Computed values

double perovskite barium manganese tungstate
functional: DFT (PBEsol)
remark: not the ground state
elastic constant C11: 67.76 GPa
elastic constant C12: 111.0 GPa
elastic constant C44: 76.44 GPa
largest spin moment on one atom: 4.320 μB
measured: ordered moment = 4.5 μB (for Mn, give or take 0.1, at 2 K, by neutron diffraction, on a powder)